| crystal | symmetry | method | volume [A^3/atom] | experiment |
|---|---|---|---|---|
| SrLiP | P4/nmm, #129 | HSE06 | 21.6 | - |
| ordered In0.5Ga0.5Te | R3m, #160 | r2SCAN+rVV10 | 33.0 | - |
| Ta6Sr5O20 | P-1, #2 | r2SCAN+rVV10 | 13.7 | - |
| Hf6N7 | P-3m1, #164 | r2SCAN | 11.6 | - |
| Sc2Ni2In | Immm | r2SCAN | 17.1 | - |
| PtEr | Cmcm, #63 | r2SCAN | 21.3 | - |
| Pt3Ge | R-3, #148 | r2SCAN | 16.1 | - |
| magnesium selenide (MgSe) | Pm-3n, #223 | r2SCAN | 32.3 | - |
| Nb4MoO13 | Pm | r2SCAN | 14.2 | - |
| Hf6Sb2N | P21212, #18 | r2SCAN | 20.6 | - |
| PbF3 | P2/c | HSE06+D3 | 14.0 | - |
| MgLi2GeSe4 | I-42m, #121 | r2SCAN | 24.0 | - |
| Al2Zr4C5 | P-3m1, #164 | r2SCAN | 12.6 | - |
| Ta3Se7 | P-3, #147 | r2SCAN+rVV10 | 23.5 | - |
| Al6ZnAs4Se2S2 | I-4m2, #119 | r2SCAN+rVV10 | 22.8 | - |
| VMoO5(OH) | P-1 | r2SCAN+D4 | 11.4 | - |
| scandium carbodiimide (Sc2(CN2)3) | P63/mcm, #193 | r2SCAN | 13.9 | - |
| ZnK2B2O5 | C2/c, #15 | r2SCAN | 13.9 | - |
| CuFe3Mn4As4 | Pm, #6 | r2SCAN | 14.7 | - |
| IrReHf2 | P4/mmm, #123 | r2SCAN | 17.3 | - |
| lithium cadmium borate (LiCdBO3) | P-6, #174 | r2SCAN | 10.8 | volume 10.88 Å³/atom (diffraction) |
| wurtzite zinc sulfide | - | HSE06 | 20.0 | volume 19.81 Å³/atom (diffraction) |
| ordered KTa0.5Nb0.5O3 | P4/mmm, #123 | HSE06 | 12.6 | - |
| AlPt2Hf2Sb | I-42d, #122 | r2SCAN | 20.4 | - |